DFT results

We ran r²SCAN on trigonal GaSiO3 (P-31m) (sheared by +1.5% between the [0001] and [11-20] axes) and found that its mean distance to the nearest neighbour is 1.801 Å, its shortest distance from O to its first shell of neighbours is 1.774 Å and its longest distance from O to its first shell of neighbours is 1.913 Å.
When TiNbP2 (R3m) (on the lattice of ScNbP2) is calculated with HSE, the calculated band gap is 0.00 eV.
We ran r²SCAN on rhombohedral La2NiSi (R3m) (remark: doubtful: two programs disagree under PBEsol) and found that its lattice constant c is 17.74 Å.
We ran HSE on orthorhombic NbTaGe (Fmmm) and found that its density of states within about 0.4 eV of the Fermi level is 0.418 states/eV per atom.
When YAuC2 (Amm2) is calculated with GGA-PBEsol (remark: doubtful: it relaxed to a cell whose proportions differ from the given one's by over 8%), the density of states within about 0.2 eV of the Fermi level is 0.257 states/eV per atom, the mean Fermi velocity is 4.932 10⁵ m/s, the Drude plasma energy (mean over directions) is 3.731 eV and the resistivity times mean free path, ρλ (mean over directions) is 19.93 10⁻¹⁶ Ω m².
We ran GGA-PBEsol on tetragonal HfVGa (P4/nmm) (remark: doubtful) and found that its resistivity from phonons at 300 K (in the basal plane) is 27.31 μΩ cm, its resistivity from phonons at 300 K (along c) is 68.25 μΩ cm, its electron-phonon coupling constant λ is 0.599 and its electrons' mean free path at 300 K is 3.333 nm.
When rhombohedral Ca2NiPt3 (R-3m) is calculated with PET-OMat-S (machine-learned potential), the lowest optical phonon at the zone centre (negative if imaginary) is 78.18 cm⁻¹.
We ran LDA on TaW4 (R-3m) (+2% biaxial strain in the (11-20) plane) and found that its volume is 16.0 Å³/atom.
We ran LDA on tetragonal Sc3Pt2Au (P4/mmm) and found that its density of states within about 0.2 eV of the Fermi level is 0.673 states/eV per atom.
When Fe2CrCSn (P4/mmm) (+3% uniaxial strain along [001]) is calculated with r²SCAN, the net moment is 1.39 μB/atom.
When rhombohedral ordered Mg0.8Zn0.2Se (R3m) (-1.5% uniaxial strain parallel to [1-100]) is calculated with MS-PBEl, the calculated band gap is 2.37 eV.
When trigonal MgHfN2 (P3m1) is calculated with r²SCAN, the density is 7.713 g/cm³, the mean distance to the nearest neighbour is 2.075 Å, the lattice constant a is 3.250 Å, the lattice constant c is 5.433 Å and the mean distance from the Mg site to its 4 nearest neighbours is 2.119 Å.
We ran PBEsol+D3 on rhombohedral LaFClI (R3m) and found that its energy of formation is -3.01 eV/atom.
When tetragonal ordered Mg0.5Hg0.5GeAs2 (I-4) is calculated with r2SCAN+D3(BJ), the volume is 24.6 Å³/atom.
We ran r²SCAN on hexagonal SrHgSi (P6_3/mmc) (+2.4% uniaxial strain parallel to [0001]) and found that its energy relative to the unstrained cell is 2.968 meV/atom.
When hexagonal TeAsCl (P6_3mc) (-1.2% uniaxial strain parallel to [1-100]) is calculated with DD-RSH-CAM, the calculated smallest direct gap is 1.888 eV.
When rhombohedral BaLiCuSi (R3m) is calculated with MS-B86bl, the volume is 22.5 Å³/atom.
We ran BEEF-vdW on SnCu (R-3m) and found that its volume is 19.8 Å³/atom. Experiment gives SnCu (P63/mmc) a volume of 19.33 Å³/atom (diffraction).
We ran BLYP on monoclinic Ag2SnPbBr6 (Cm) ((001)-plane biaxial strain: +2%, cell clamped out of plane) and found that its calculated band gap is 2.50 eV.
When tetragonal Cs2ZnCl4 (I4/mmm) is calculated with r²SCAN, the calculated smallest direct gap is 4.249 eV.
When zinc-blende AlP (F-43m) (sheared by +3% between the [110] and [001] axes) is calculated with r2SCAN+D3(BJ)-ATM, the static permittivity is 9.5. In the lab, unstrained AlP (F-43m) shows a static permittivity of 9.8 (compilation).
When Na2CaSnBr6 (R3) is calculated with vdW-DF, the mean electron mass is 1.61 m_e.
We ran GGA-PBEsol on tetragonal Rb2SnCl4Br2 (I4/mmm) and found that its volume is 30.3 Å³/atom.
We ran B3LYP on Ga3AlP2Sb2 (Cmm2) and found that its volume is 25.5 Å³/atom.
We ran GGA-PBEsol on CsRbLi2I4 (Imm2) (+2% biaxial strain in the (100) plane) (remark: without LO-TO splitting) and found that its top optical phonon is 322 cm-1.
We ran revPBE0 on BeCd3Se2Te2 (Cmm2) and found that its calculated band gap is 2.47 eV.
When tetragonal ordered CdGe0.5Si0.5N2 (I-4) (keeping the Zn2GeSiN4 lattice) is calculated with GAM (remark: without LO-TO splitting), the top optical phonon is 944 cm-1.
We ran HSE on orthorhombic Ca2PdO4 (Cmmm) and found that its volume is 14.2 Å³/atom.
We ran LDA on tetragonal MnAlSi (I4mm) (remark: doubtful) and found that its hole mass (harmonic mean over directions) is 1.034 m_e.
When B6P2AsSb3 (P3m1) is calculated with r²SCAN (remark: doubtful: the gap is so narrow that the bands may be inverted), the mean electron mass is 0.38 m_e.
We ran MACE-MPA-0 (machine-learned potential) on rhombohedral LaNi2Si (R-3m) (remark: without LO-TO splitting) and found that its top optical phonon is 348 cm-1.
When Cu2ZnGeTe4 (I-42m) (-4.5% uniaxial strain along [110], other dimensions held) is calculated with r²SCAN, the energy relative to the unstrained cell is 17.33 meV/atom and the uniaxial stress, positive in tension is -4.715 GPa.